DFT-r2SCAN predicts that YRh3Si2 (Imma) has a formation energy per atom of -1.13 eV/atom. DFT-r2SCAN predicts that RhAs2O6 (P42/mnm) has a formation energy per atom of -1.04 eV/atom. Experimentally, BaSnO3 (Pm-3m) has a band gap of 3.0 eV (cubic perovskite, indirect, approximate). evGW0 predicts that cubic barium stannate (Pm-3m) has a calculated bandgap energy of 3.52 eV. DFT-r2SCAN predicts that Cu4TiTe4 (P-43m) has a density of 6.30 g/cm³, a formation energy ΔE_cp relative to the most competing phases of 13 meV/atom and a cohesive energy per atom of 3.60 eV/atom. r²SCAN+D4 predicts that Sb3AsTe6 (Cm) has a net magnetic moment μ of 0.00 μ_B/atom. derived from AMSET without the carriers' screening of phonons (r²SCAN's bands fitted to HSE06's, with spin-orbit coupling), and from the phonons' Boltzmann equation (r²SCAN+rVV10) predicts that BiGaS3 (P21/m) has a dimensionless figure of merit at 600 K, optimised over electron concentration, with the phonon thermal conductivity scaled from 300 K of 0.141. r²SCAN+U predicts that MnPt3O6 (Cmmm) (remark: without scattering by spins) has an a-axis lattice thermal conductivity κ_lat at 300 K (r2SCAN+U, phonon BTE) of 30.83 W/m·K, a b-axis κ_L at 300 K from the phonon BTE with r2SCAN+U of 23.34 W/m·K, a κ_ph ∥ c (300 K, BTE, r2SCAN with Hubbard U) of 40.66 W/m·K, a maximum directional κ_L at 300 K from the r2SCAN+U phonon Boltzmann transport equation of 40.66 W/m·K and an average κ_L at 300 K without isotope scattering (r2SCAN+U, phonon BTE) of 31.84 W/m·K. In experiments on ZrS3 (P21/m), the density is 3.66 g/cm³ (monoclinic, 298 K). r²SCAN+D4 predicts that zirconium trisulfide (P21/m) has a density of 3.68 g/cm³ and a formation energy ΔE_cp relative to the most competing phases of -87 meV/atom. r²SCANh gives BeGa2Te4 (I-4) a high-frequency dielectric constant ε_∞ of 8.32, a min. optical phonon freq. (Γ point) of 70 cm^-1 and an ω_max(Γ) with LO–TO splitting of 457 cm^-1. DFT-r2SCAN predicts that CaTi2SnO6 (Amm2) has a lattice thermal conductivity κ_a at 300 K from r2SCAN BTE calculations of 6.79 W/m·K, a κ_ph(300 K) parallel to b from the Peierls–Boltzmann equation at the r²SCAN level of 5.47 W/m·K, a κ_ph ∥ c (300 K, BTE, r2SCAN) of 3.36 W/m·K, a r2SCAN BTE mean free path Λ_50 at 50% thermal conductivity accumulation at 300 K of 21.3 nm, an isotopically pure average lattice thermal conductivity at 300 K (r2SCAN, BTE) of 5.25 W/m·K and a proportion of heat-carrying phonon scattering due to four-phonon interactions in an r2SCAN BTE calculation at 300 K of 5.4 %. Boltzmann equation in r²SCAN+rVV10 predicts that Ga2BiAs (I-42d) (remark: without scattering by electrons) has a ratio of largest to smallest principal lattice thermal conductivity at 300 K from the phonon Boltzmann equation at the r²SCAN level of 1.10, a lowest directional κ_L at 300 K (r2SCAN, phonon BTE) of 10.40 W/m·K and a direction-averaged lattice thermal conductivity κ_L at 300 K from dispersion-corrected r2SCAN of 11.09 W/m·K. r²SCAN+U gives NiMnV4O12 (C2) a density of 3.47 g/cm³ and a formation energy ΔE_cp relative to the most competing phases of 1 meV/atom. HSE06+D3 predicts that HfGeO3 (R-3) has a formation energy per atom of -2.47 eV/atom. DFT-r2SCAN gives Zr3Ni4As4 (Pm) a volume of 16.1 Å³/atom. DFT-r2SCAN predicts that KCuTe2 (P4/nmm) has a density of 5.02 g/cm³, a formation energy ΔE_cp relative to the most competing phases of 16 meV/atom, a cohesive energy per atom of 2.89 eV/atom and a DOS at E_F of 0.40 per eV per atom. DFT-r2SCAN gives the (100) surface of spinel CoCr2O4 (Fd-3m) (remark: may be polar) a surface energy of 1.80 J m-2. DFT-r2SCAN predicts that Cd4ZnO5 (I-4) has a lattice thermal conductivity along the most conductive direction at 300 K (BTE, r2SCAN) of 8.01 W/m·K. DFT-r2SCAN gives MgCdO2 (R-3m) a lattice thermal conductivity κ_a at 300 K from r2SCAN BTE calculations of 9.04 W/m·K, a κ_ph(300 K) parallel to b from the Peierls–Boltzmann equation at the r²SCAN level of 9.04 W/m·K, a κ_ph ∥ c (300 K, BTE, r2SCAN) of 8.10 W/m·K, a r2SCAN BTE mean free path Λ_50 at 50% thermal conductivity accumulation at 300 K of 19.8 nm, an isotopically pure average lattice thermal conductivity at 300 K (r2SCAN, BTE) of 8.97 W/m·K and a proportion of heat-carrying phonon scattering due to four-phonon interactions in an r2SCAN BTE calculation at 300 K of 8.0 %. DFT-HSE06 predicts that Cu2ZnSiSe2S2 (C2) has a HSE06 maximum zone-center phonon frequency without the non-analytical term correction of 497 cm^-1, a band strength A of the most intense infrared absorption with the HSE06 hybrid functional of 500 km/mol per formula unit, a volume-normalized sum of all IR mode intensities calculated with HSE06 of 12.37 km/mol per Å³ and a fraction of the total IR intensity in the strongest line (HSE06) of 26 %. DFT-r2SCAN gives Y3CoO6 (R-3) a compression modulus of 157 GPa. Boltzmann equation in r²SCAN+D4, with As's mass set to 209 gives As2Te2Se (R-3m) (temperature: 300, mass of: As, mass: 209.0) an average frequency-normalised phonon broadening at 300 K from Boltzmann transport in r2SCAN with a modified mass for one element of 15 %. r²SCAN+U predicts that the (121) surface plane of MgAlCrO4 spinel (Imma) (remark: may be polar) has a surface energy of 2.02 J m-2. Boltzmann equation in the hybrid HSE06 gives Ag2InGaO4 (P2/m) (temperature: 300) a mean phonon thermal conductivity at 300 K from Boltzmann transport with the HSE06 hybrid functional of 13.88 W/m·K, a lattice contribution to the thermal conductivity at 300 K, minimized over direction (Boltzmann equation, HSE06 hybrid functional) of 9.17 W/m·K, a lattice thermal conductivity anisotropy ratio κ_max/κ_min at 300 K (BTE, HSE06) of 2.36, a HSE06 average phonon linewidth-to-frequency ratio at 300 K of 2.1 % and an off-diagonal share of the phonon thermal conductivity at 300 K calculated with HSE06 of 1.84 %. DFT-r2SCAN gives TiSnS2 (R-3m) a density of 4.51 g/cm³, a formation energy ΔE_cp relative to the most competing phases of 35 meV/atom, a cohesive energy per atom of 4.58 eV/atom and a DOS at E_F of 0.57 per eV per atom. DFT-HSE06 gives CaMgGeO4 (Pnma) a calculated minimum direct band gap of 5.56 eV. DFT-r2SCAN gives SrRuSi2 (P21/m) a volume of 19.3 Å³/atom. When CdSO4 (Pmn21) is measured, the volume is 12.12 Å³/atom (diffraction). rev-vdW-DF2 gives alpha-cadmium sulfate a volume of 12.3 Å³/atom. DFT-r2SCAN gives GaAl2N3 (Cm) (remark: without LO-TO splitting) a maximum zone-center phonon frequency (no LO-TO splitting) of 792 cm^-1. DFT-r2SCAN predicts that the (110) surface plane of Cs2InAlF6 (Fm-3m) has a surface energy of 0.28 J m-2. strained cells' levels (r²SCAN, without spin-orbit coupling) predicts that LiCuIn2Se4 (I-4) has a deformation potential constant for holes of 0.8 eV. r²SCAN+rVV10 gives Li2Sn2S3 (C2/m) a density of 3.38 g/cm³, a formation energy ΔE_cp relative to the most competing phases of 97 meV/atom and a cohesive energy per atom of 3.62 eV/atom. r²SCAN+U gives Lu2NiMnO6 (P21/c) a volume of 10.5 Å³/atom.